1. Rh3NiSi8 (space group Pm-3m): LDA density of electronic states g(E) within roughly 0.4 eV on either side of the Fermi level 0.237 states/eV per atom
2. Mg2RhAl2In (space group C2/m): LDA density of electronic states g(E) within roughly 0.4 eV on either side of the Fermi level 0.365 states/eV per atom
3. PbNi3 (space group I4/mmm): r2SCAN density of electronic states g(E) within roughly 0.4 eV on either side of the Fermi level 0.957 states/eV per atom, highest Γ-point phonon frequency of the simulation cell 240.8 cm^-1
4. KRb3In4Pb2Sn2 (space group I4mm): r2SCAN (remark: doubtful) density of electronic states g(E) within roughly 0.4 eV on either side of the Fermi level 0.235 states/eV per atom
5. Y6C2NO3 (space group C2/m), P = 4 GPa: HSE06 density of electronic states g(E) within roughly 0.4 eV on either side of the Fermi level 0.117 states/eV per atom
6. VW4HfN6 (space group P3m1): PBEsol (remark: not the ground state; doubtful) density of electronic states g(E) within roughly 0.4 eV on either side of the Fermi level 0.599 states/eV per atom
7. NbTiB4 (space group Pmmm), superlattice with 1/1 periodicity: r2SCAN+SOC density of electronic states g(E) within roughly 0.4 eV on either side of the Fermi level 0.242 states/eV per atom
8. Ti2ZrW3N6 (space group P4/mmm): LDA density of electronic states g(E) within roughly 0.4 eV on either side of the Fermi level 0.548 states/eV per atom
9. BiSc3SbTe (space group C2/c): PBEsol (remark: doubtful: it relaxed to a cell whose proportions differ from the given one's by over 8%) density of electronic states g(E) within roughly 0.4 eV on either side of the Fermi level 0.453 states/eV per atom, highest Γ-point phonon frequency of the simulation cell 220.8 cm^-1, mixing energy relative to Sc3Sb2Te and Sc3Bi2Te in the Immm structure 0.102 meV per atom
10. spinel V2MgO4, uniaxially strained by +0.8% along [001]: r2SCAN+rVV10 (remark: not the ground state) density of electronic states g(E) within roughly 0.4 eV on either side of the Fermi level 0.507 states/eV per atom, spin polarization near the Fermi level 99.43 %, largest atomic spin magnetic moment 1.641 μB, energy relative to the unstrained structure 0.111 meV per atom, uniaxial stress (tension positive) 0.421 GPa; vs expt.: V2MgO4 (Fd-3m): ordered moment = 0.47 μB (for V, the component along c, at a low temperature, by neutron diffraction, on a single crystal)
11. Mo2ZrHf3N6 (space group P-6m2): MS-PBEl density of electronic states g(E) within roughly 0.4 eV on either side of the Fermi level 0.502 states/eV per atom
12. Cr3WCu4Al4 (space group I4mm): BEEF-vdW density of electronic states g(E) within roughly 0.4 eV on either side of the Fermi level 0.481 states/eV per atom, mixing energy relative to CrCuAl and WCuAl in the P4/nmm structure 11.80 meV per atom
13. Pd3Fe (space group R-3m): optB88-vdW density of electronic states g(E) within roughly 0.4 eV on either side of the Fermi level 1.090 states/eV per atom, spin polarization near the Fermi level -54.34 %, largest atomic spin magnetic moment 3.192 μB; vs expt.: Pd3Fe (Cu3Au type, Pm-3m): ordered moment = 2.73 μB (for Fe, 300 K, neutron diffraction and magnetization)
14. Bi2Ti4Sb5As (space group Amm2), -1.2% (010) biaxial strain: MS0 density of electronic states g(E) within roughly 0.4 eV on either side of the Fermi level 0.417 states/eV per atom
15. Ga6Cu2ZnTi3 (space group C2/m): PBEsol density of electronic states g(E) within roughly 0.4 eV on either side of the Fermi level 0.361 states/eV per atom, arithmetic mean of the Voigt and Reuss shear moduli 79.03 GPa, Young's modulus (Voigt–Reuss–Hill average) 196.6 GPa, highest Γ-point phonon frequency of the simulation cell 299.9 cm^-1, mixing energy relative to TiZnGa2 and TiCuGa2 in the P4/mmm structure -8.501 meV per atom, VRH Poisson's ratio 0.244
16. InCu4 (space group I4/m): r2SCAN+D4 density of electronic states g(E) within roughly 0.4 eV on either side of the Fermi level 0.285 states/eV per atom
17. PtNi2 (space group P-3m1): PBEsol density of electronic states g(E) within roughly 0.4 eV on either side of the Fermi level 1.453 states/eV per atom, spin polarization near the Fermi level -60.47 %, largest atomic spin magnetic moment 0.755 μB
18. OsMnSi4 (space group P4/mmm): optB86b-vdW+SOC density of electronic states g(E) within roughly 0.4 eV on either side of the Fermi level 0.393 states/eV per atom
19. CdPt3 (space group R-3m): MS-PBEl density of electronic states g(E) within roughly 0.4 eV on either side of the Fermi level 0.796 states/eV per atom
20. Au2V3Zr3 (space group R32): r2SCAN+D3(BJ) density of electronic states g(E) within roughly 0.4 eV on either side of the Fermi level 0.912 states/eV per atom, mixing energy relative to V3Au and Zr3Au in the Pm-3n structure 65.89 meV per atom
21. Sc3C2 (space group C2/m): r2SCAN density of electronic states g(E) within roughly 0.4 eV on either side of the Fermi level 0.346 states/eV per atom, highest Γ-point phonon frequency of the simulation cell 635.2 cm^-1
22. Ti6Nb2VZn3 (space group Cmmm), -2.4% biaxial strain in the (001) plane: r2SCAN+SOC density of electronic states g(E) within roughly 0.4 eV on either side of the Fermi level 1.219 states/eV per atom, energy relative to the unstrained structure 8.322 meV per atom, average in-plane normal stress (+ tensile, − compressive) -3.465 GPa
23. AlFeGe (space group P4/nmm): HISS density of electronic states g(E) within roughly 0.4 eV on either side of the Fermi level 0.283 states/eV per atom
24. Zn3Rh6NbHf2 (space group Immm): WC density of electronic states g(E) within roughly 0.4 eV on either side of the Fermi level 0.455 states/eV per atom
25. InZrMg2 (space group C2/m): HSE12s density of electronic states g(E) within roughly 0.4 eV on either side of the Fermi level 0.394 states/eV per atom
26. ScTeSe (space group Cm): LDA density of electronic states g(E) within roughly 0.4 eV on either side of the Fermi level 0.214 states/eV per atom, mixing energy relative to ScSe2 and ScTe2 in the C2/m structure 30.01 meV per atom
27. AgMgS2O6 (space group C2/m): HSE06 density of electronic states g(E) within roughly 0.4 eV on either side of the Fermi level 0.239 states/eV per atom
28. MoTiZrN3 (space group P312): SCAN density of electronic states g(E) within roughly 0.4 eV on either side of the Fermi level 0.407 states/eV per atom
29. AgCuAu2Sc2 (space group I4/mmm): PBEsol density of electronic states g(E) within roughly 0.4 eV on either side of the Fermi level 0.366 states/eV per atom, arithmetic mean of the Voigt and Reuss shear moduli 46.14 GPa, Young's modulus (Voigt–Reuss–Hill average) 123.2 GPa, highest Γ-point phonon frequency of the simulation cell 250.2 cm^-1, mixing energy relative to ScAuAg and ScAuCu in the P4/mmm structure 12.94 meV per atom, VRH Poisson's ratio 0.335
30. ScPt2Zn3 (space group Cmmm): HSE06 density of electronic states g(E) within roughly 0.4 eV on either side of the Fermi level 0.426 states/eV per atom
31. Ga2AlNAs2 (space group Cm): r2SCAN+D3(BJ)-ATM density of electronic states g(E) within roughly 0.4 eV on either side of the Fermi level 0.075 states/eV per atom
32. In2GaLa3 (space group P4/mmm): r2SCAN density of electronic states g(E) within roughly 0.4 eV on either side of the Fermi level 0.620 states/eV per atom, highest Γ-point phonon frequency of the simulation cell 156.8 cm^-1